At the PBE level, Cu2NBr (P-4m2) shows a mean atomic volume of 16.7 Å^3/atom.
At the LDA level, Ni2AlAs (Pmn21) (-0.8% biaxial strain in the (001) plane) shows a mean atomic volume of 12.5 Å^3/atom.
At the r²SCAN level, Ta2LuAlO8 (P2) shows a density of 8.449 g/cm^3, a mean nearest-neighbour distance of 1.936 Å, a unit cell dimension a of 4.747 Å, a cell length b of 5.648 Å, a c-axis lattice parameter of 5.072 Å and a lattice angle β of the conventional cell of 90.95 degrees.
According to PET-MAD-S 1.6 (machine-learned potential), Cd3Sn2Se4Te (I4mm) has a mean atomic volume of 25.8 Å^3/atom.
According to PBE, Ta3HfSi4 (Pmm2) (at a pressure of 7.5 GPa) has a longest Hf bond length in the first coordination shell of 2.930 Å and a relative volume change of -4.272 %.
According to PBE, Y2InN3 (Immm) (remark: doubtful) has an orientationally averaged effective hole mass (harmonic average) of 0.630 mₑ.
At the PBE level, FePd (Pm-3m) (same cell size and shape as CoFe) shows a total magnetic moment per atom of 1.62 μB/atom. As measured, unstrained Fe0.5Pd0.5 (alloy, Fm-3m) has a saturation moment per atom of 1.586 μB.
According to PBEsol, InScN2 (R-3m) (at a pressure of 4 GPa) has a m_e* of 0.70 mₑ.
At the PET-OMat-S (machine-learned potential) level, NiAs-type CrSb (P63/mmc) shows a lowest zone-centre optic mode frequency (negative when imaginary) of 130.8 cm⁻¹.
At the r²SCAN level, Al2LuYO6 (P-3m1) (remark: doubtful: it includes the strain energy of another functional's geometry) shows a formation energy from the elements of -3.64 eV per atom.
At the optB88-vdW level, GeSb2SeTe3 (R3m) ((0001) biaxial strain, ε = -1.5%) (remark: doubtful: the gap is so narrow that the bands may be crossed or inverted) shows a calculated band gap of 0.13 eV.
At the PET-OMat-S (machine-learned potential) level, GdRu2Ge2 (I4/mmm) shows a mean atomic volume of 18.2 Å^3/atom.
According to PBEsol, Cd4SrS5 (R-3m) has a unit cell dimension a of 3.920 Å, a c-axis lattice parameter of 47.27 Å, a density of 5.524 g/cm^3 and a mean nearest-neighbour distance of 2.737 Å.
At the PET-OMat-S+D3(BJ) (machine-learned potential) level, InS (P6_3/mmc) shows a G_H of 17.79 GPa, a VRH Young's modulus of 44.81 GPa, an elastic modulus C11 of 75.28 GPa, an elastic modulus C12 of 22.87 GPa, an elastic modulus C13 of 12.52 GPa and an elastic modulus C33 of 44.76 GPa.
According to PBEsol, RuNiGeSi (P21/m) (+4.5% biaxial strain in the (010) plane) has a near-Fermi-level density of states (DOS, window half-width ≈ 0.2 eV) of 0.457 states/eV per atom, a strain energy of 53.54 meV atom⁻¹ and a mean biaxial stress (tension positive) of 13.45 GPa.
At the PBEsol level, WMg2B6 (P6/mmm) ((0001) biaxial strain, ε = +1%) shows a unit cell dimension a of 3.042 Å, a c-axis lattice parameter of 10.46 Å, a density of 5.892 g/cm^3, a mean nearest-neighbour distance of 1.984 Å, a shortest center-to-vertex distance in the Mg coordination polyhedron of 2.447 Å and a longest Mg bond length in the first coordination shell of 2.557 Å.
At the HSE03 level, In3P2As (P3m1) shows a calculated direct gap E_g,dir of 0.580 eV.
According to r²SCAN, MnTe (Cmc2_1) (uniaxially strained by +1.5% along [010]) has a total magnetic moment per atom of 0.00 μB/atom.
According to PET-MAD-S 1.6 (machine-learned potential), PtCu3Al6 (Pm) (-2% uniaxial strain along [001]) has a strain energy of 3.823 meV atom⁻¹ and a uniaxial tensile stress (negative in compression) of -4.078 GPa.
At the MACE-MPA-0 (machine-learned potential) level, ScBiO3 (P4mm) shows a mean atomic volume of 15.3 Å^3/atom. As measured, ScBiO3 (C2) has a volume of 13.73 Å³/atom (diffraction).
According to PBE, InB2P3 (R3) has a formation energy from the elements of 0.06 eV per atom.
According to PBEsol, rock-salt SrO has a mean atomic volume of 16.8 Å^3/atom. Experiment gives SrO (Fm-3m) a volume of 14.99 Å³/atom (diffraction).
At the LDA (VWN) level, NiPtSi2 (Pmn2_1) shows a near-Fermi-level density of states (DOS, window half-width ≈ 0.2 eV) of 0.272 states/eV per atom.
According to PBEsol, PbH2GeO4 (I-42d) has a mean atomic volume of 11.6 Å^3/atom.
According to PBE, Al4PbCaS8 (P422) has a formation energy from the elements of -1.17 eV per atom.
At the PBEsol level, cubic RuSrO3 (at a pressure of 5 GPa) shows a total magnetic moment per atom of 0.27 μB/atom. Experiment gives RuSrO3 (orthorhombic perovskite, Pnma) at ambient pressure a saturation moment per atom of 0.32 μB (single crystal, magnetization).
According to MACE-MPA-0 (machine-learned potential), Zn2EuPAs (P3m1) has a G_H of 32.44 GPa, a VRH Young's modulus of 82.91 GPa, an elastic modulus C11 of 118.1 GPa, an elastic modulus C12 of 38.63 GPa, an elastic modulus C13 of 37.77 GPa and an elastic modulus C33 of 97.94 GPa.
According to HSE06, CrAl2B2 (Imm2) (remark: doubtful: the step to a band edge, which was taken from another method's bands, may not hold here) has a calculated band gap of 0.00 eV.
At the PBEsol level, Y3GaN4 (P3m1) (remark: doubtful) shows a static relative permittivity of 15.1.
At the PBE level, AlCoMoTi (Pmmm) ((010) biaxial strain, ε = -1.5%) shows a longest Co bond length in the first coordination shell of 3.157 Å and a lattice strain perpendicular to the (010) planes of 1.398 %.
According to PBE, wurtzite AlAs (P63mc) (remark: without LO-TO splitting) has a highest Γ-point phonon frequency of 349 cm⁻¹. Experiment gives AlAs (zinc blende, F-43m) a highest zone-centre phonon of 363 cm⁻¹ (Raman).
At the LDA level, Ga2ScYO6 (P2_1/c) ((001) biaxial strain, ε = -3%) shows a calculated direct gap E_g,dir of 2.456 eV.